First-principles data

crystal & symmetry & system & theory & remark & result & lab value \\
\hline
Pt4Zn3Al & I4/mmm & - & SevenNet-l3i5 (machine-learned potential) & - & lowest ω$_{opt}$(Γ) (< 0 if imaginary) 53.26 1/cm & - \\
Ni$_2$CuAl$_3$ & P-3m1, #164 & in the Pd$_2$CuAl$_3$ lattice & r2SCAN & without LO-TO splitting & highest Γ-point phonon frequency 271 1/cm & - \\
SbS$_2$ & C2/m, #12 & (001) in-plane biaxial strain of +1% & HSE06+D3(BJ) & without LO-TO splitting & highest Γ-point phonon frequency 514 1/cm & - \\
GaSb-I & - & +4.5% shear, axes [110] and [001] & vdW-DF2 & without LO-TO splitting & highest Γ-point phonon frequency 188 1/cm & GaSb (F-43m): highest zone-centre phonon = 226 cm⁻¹ (by Raman scattering, on a bulk sample) \\
zinc-blende AlAs & F-43m, #216 & - & RS-DDH & - & calculated band gap 2.13 eV & band gap = 2.17 eV (300 K) \\
TaZnAl2 & I4/mmm & - & BEEF-vdW & - & DOS within ~0.2 eV of E$_F$ 0.409 states/eV per atom; average electron speed at the Fermi level 4.758 10⁵ m/s; ħω_p (directional average) 4.074 eV; Drude ħω_p (ab-plane component) 4.199 eV; Drude plasma energy ħω_p along the c axis 3.810 eV; ρ$_{0λ}$ averaged over transport directions 15.40 10⁻¹⁶ Ω m² & - \\
Cs$_2$SeF$_2$Cl$_4$ & I4/mmm, #139 & - & PET-MAD-S 1.6 (machine-learned potential) & - & V/N 28.7 A^3/atom & - \\
ordered Sc$_{0.5}$Ga$_{0.125}$Al$_{0.375}$N & R3m, #160 & - & HSE06 & - & formation energy -1.48 eV atom⁻¹ & - \\
Pd$_2$CuSn$_4$ & R-3m, #166 & at 4 GPa & BEEF-vdW & - & V/N 21.1 A^3/atom & - \\
CdPt$_2$Si$_2$ & C2/m, #12 & - & PET-OMAD-S (machine-learned potential) & - & G$_H$ 53.30 GPa; VRH Young's modulus 141.9 GPa; Poisson's ratio from the Hill-averaged bulk and shear moduli 0.331; v$_L$ (polycrystal) 4.354 km/s; transverse elastic wave velocity in the polycrystal 2.189 km/s; Debye characteristic temperature from elastic data 286.0 K & - \\
BeCd$_3$Te$_4$ & Pmm2, #25 & - & PET-MAD-S 1.6 (machine-learned potential) & - & V/N 31.5 A^3/atom & - \\
ordered K$_{0.75}$Rb$_{0.25}$Cl & Cmmm, #65 & - & HSE06 & - & calculated band gap 6.42 eV & - \\
Sc2S2Se & Immm & - & r2SCAN & - & hole eff. mass (directional harmonic avg.) 0.353 m_e & - \\
Al$_6$PAs$_5$ & C222, #21 & - & PBEsol & - & formation energy -0.46 eV atom⁻¹ & - \\
CuAgCdSiS$_2$Te$_2$ & C2, #5 & - & N12 & - & formation energy -0.24 eV atom⁻¹ & - \\
SrAgAl6 & P4/mmm & - & PBEsol & - & elastic modulus C$_{33}$ 110.4 GPa; elastic modulus C$_{44}$ 42.51 GPa; Poisson's ratio from the Hill-averaged bulk and shear moduli 0.282; v$_L$ (polycrystal) 5.564 km/s; transverse elastic wave velocity in the polycrystal 3.067 km/s; Debye characteristic temperature from elastic data 372.6 K & - \\
MoPtZn & P4mm, #99 & - & MS1 & - & formation energy -0.25 eV atom⁻¹ & - \\
Y2Rh2Cu & Immm & - & PBEsol & - & mass per unit volume 7.910 g cm⁻³; avg. NN distance r$_{NN}$ 2.651 angstrom; cell parameter a 4.112 angstrom; unit-cell parameter b 5.696 angstrom; unit-cell parameter c 8.015 angstrom; ⟨d$_{NN}$⟩ (Rh site, 10-fold coordination) 2.822 angstrom & - \\
ScOBr & Imma, #74 & - & r2SCAN+D3(BJ) & - & lowest ω$_{opt}$(Γ) (< 0 if imaginary) 46.69 1/cm & - \\
Cs2MgSiTe4 & I-42m & - & r2SCAN & - & mass per unit volume 4.443 g cm⁻³; avg. NN distance r$_{NN}$ 2.860 angstrom; cell parameter a 9.214 angstrom; unit-cell parameter c 7.295 angstrom; ⟨d$_{NN}$⟩ (Si site, 4-fold coordination) 2.548 angstrom & - \\
Hg$_6$ZnS$_2$Se$_5$ & R3m, #160 & - & r2SCAN & without LO-TO splitting & highest Γ-point phonon frequency 259 1/cm & - \\
ordered Mg$_{0.2}$Zn$_{0.8}$Te & I-4m2, #119 & - & PBEsol & without LO-TO splitting & highest Γ-point phonon frequency 294 1/cm & - \\
KAsTe$_2$ & R3m, #160 & - & r2SCAN & - & CBM effective mass 0.14 m_e & - \\
Ba3Al2MoO9 & P-3m1 & - & LDA & doubtful: it includes the strain energy of another functional's geometry & formation energy -3.10 eV atom⁻¹ & - \\